Simulation summary

1. Ga3AlPAs3 [Amm2], neutral As interstitial, 32-atom cell: PBE maximum atomic displacement in the host lattice 1.228 Å
2. TaSiC2 [R3m], (11-20) slab, slab thickness = 6.4 Å: PBEsol ionization potential 4.31 eV
3. t-zirconium(IV) oxide, (100) slab, slab thickness = 9.0 Å: LDA electron affinity χ 2.49 eV; vs measured: ZrO2 (phase not stated): electron affinity = 2.5 eV
4. InTe [P-6m2], neutral Te vacancy (site 1 of 2), 32-atom cell: HSE06+D3(BJ) calculated widest gap in the density of states around E_F 0.362 eV, calculated HOMO-LUMO energy gap ΔE_HL 0.362 eV; vs measured: undoped InTe (I4/mcm): band gap = 0.22 eV (polycrystal, optical absorption)
5. boron nitride (BN) [P-6m2]: HSE06 calculated bandgap 5.67 eV; vs measured: optical gap = 6.04 eV (deep-UV cryogenic micro-photoluminescence of the exciton)
6. Mo3CrN4 [P-3m1], indium substitutional on chromium, sublattice concentration 1/4: SevenNet-l3i5 (machine-learned potential) substitutional energy 2.39 eV
7. ordered Sc0.6In0.4N [C2/m]: r2SCAN enthalpy of formation -1.25 eV per atom
8. rhenium nitride tetrachloride (ReNCl4) [I4], sulfur substitutional on nitrogen, sublattice concentration 1/4: HSE06 calculated widest gap in the density of states around E_F 0.745 eV, calculated HOMO-LUMO energy gap ΔE_HL 0.399 eV, total magnetic moment per cell 1 μ_B, largest atomic spin magnetic moment 0.928 μ_B
9. EuGe2-type CaSi2 [P-3m1], (11-20) surface, 11.6 Å film: PBE+D4 (remark: doubtful: it includes the strain energy of another functional's geometry) specific surface energy 0.90 J/m²
10. Ni2SiO4 [Fd-3m]: PBE average volume per atom 9.6 Å³ per atom; vs measured: volume = 9.30 Å³/atom (296 K, diffraction)
11. Ru3Pt [Imm2]: r2SCAN unit-cell parameter a 2.726 Å, length of lattice vector b 8.657 Å, unit cell dimension c 4.721 Å, crystal density 14.86 g/cm^3, avg. NN distance r_NN 2.651 Å, shortest nearest-neighbor distance 2.648 Å
12. GeSiC2 [I-42d], (110) surface, 11.1 Å film, hydrogen-capped: PBE calculated minimum vertical band gap 2.069 eV
13. CoAl2, (001) slab, thickness ≈ 8 Å, Ru substituted for the outermost Al: PBEsol electronic density of states near the Fermi level (within about 0.2 eV) 1.243 states/eV per atom, spin polarization P close to the Fermi level -16.92 %, largest atomic spin magnetic moment 1.161 μ_B
14. TiWAl6 [P4/mmm]: PET-OMat-S (machine-learned potential) average volume per atom 15.4 Å³ per atom
15. manganese diselenide (MnSe2) [Pa-3], (001) slab, slab thickness = 8.7 Å: r2SCAN (remark: not the ground state) total magnetic moment per atom 0.91 Bohr magnetons per atom
16. ZnAlInSe4 [I-4], neutral aluminum vacancy, 35-atom supercell: r2SCAN total magnetic moment per cell 3 μ_B, largest atomic spin magnetic moment 0.342 μ_B
17. Y3Au2 [P4/mbm], neutral yttrium vacancy (14-fold site), 30-atom supercell: r2SCAN electronic density of states near the Fermi level (within about 0.4 eV) 0.963 states/eV per atom
18. Na3Sn [I4/mmm], (100) slab, slab thickness = 7.2 Å: r²SCAN+SOC E_vac − E_F 2.49 eV
19. Al3Ga3As2Sb4 [C222]: LDA crystal density 4.927 g/cm^3, avg. NN distance r_NN 2.545 Å, unit-cell parameter a 5.929 Å, length of lattice vector b 17.77 Å, unit cell dimension c 5.929 Å, average nearest-neighbor distance around Ga (CN = 4) 2.563 Å
20. GeSiN2O [Cc], (010) slab, slab thickness = 8.4 Å: MACE-MPA-0+D3(BJ) (machine-learned potential) specific surface energy 1.92 J/m²
21. tantalum(IV) carbide (TaC) [P63mc], phosphorus substitutional on tantalum (site 2 of 2), sublattice concentration 1/16: PET-MAD-S 1.6 (machine-learned potential) substitutional energy 2.20 eV
22. WGeSi [I4mm]: r2SCAN average volume per atom 14.2 Å³ per atom
23. Cs2CoNiCl6 [P-3m1], neutral native cesium interstitial, 30-atom supercell: PBEsol total magnetic moment per cell 14 μ_B, largest atomic spin magnetic moment 2.412 μ_B
24. anatase TiO2 [I41/amd]: HSE06 calculated bandgap 3.61 eV; vs measured: band gap = 3.2 eV (anatase, bulk value)
25. willemite-II trisilicon tetranitride, bismuth substitutional on silicon, sublattice concentration 1/12: MACE-MPA-0 (machine-learned potential) substitutional energy 6.06 eV
26. orthorhombic perovskite lanthanum scandium oxide, (001) slab, slab thickness = 5.6 Å: PBEsol ionization potential 5.60 eV
27. Nb2CP [P63/mmc], As substituting for P, 1 in 8: PBEsol electronic density of states near the Fermi level (within about 0.4 eV) 0.341 states/eV per atom
28. Mg2SnS3 [Immm], (010) surface, 13.7 Å film: PBEsol ionization potential 4.35 eV
29. MgFeF4, (100) slab, approximately 10 Å in thickness, {110}-oriented in the parent tetragonal frame, hydrogen in place of the outermost fluorine: PBEsol total magnetic moment per atom 0.67 Bohr magnetons per atom
30. ordered K0.5Rb0.5H [P4/mmm], oxygen substitutional on hydrogen, with 25% oxygen: PBEsol total magnetic moment per cell 0.936 μ_B, largest atomic spin magnetic moment 0.312 μ_B
31. MoRuN2 [P63/mmc], neutral Ru vacancy, 32-atom cell: LDA electronic density of states near the Fermi level (within about 0.4 eV) 0.638 states/eV per atom
32. SrCuNiAs2 [I-4m2]: LDA electronic density of states near the Fermi level (within about 0.2 eV) 0.378 states/eV per atom